compound, space group, system, method, calculated bandgap energy [eV], lab value
Ag2SnSTeSe, #9, -, optPBE-vdW, 0.00, -
Ni4Au, #166, -, LDA, 0.00, -
RbNaCdF6, #149, shear strain of +1.5% between the [11-20] and [0001] directions, PBEsol, 0.00, -
InAuI2, #12, -, r²SCAN, 0.62, -
Zr3SeS5, #146, "+1% (0001) biaxial strain, out-of-plane dimension fixed", rVV10, 0.77, -
Cs2AgBiCl6 double perovskite, Fm-3m, -0.8% biaxial strain in the (001) plane, mBEEF, 2.28, "unstrained Cs2AgBiCl6 (cubic double perovskite, Fm-3m): band gap 2.77 eV (powder, optical absorption)"
Cs2CuInCl6, #225, -, HSE06, 1.52, -
BaAu2SiSe2Te2, #5, -, HSE12s, 1.52, -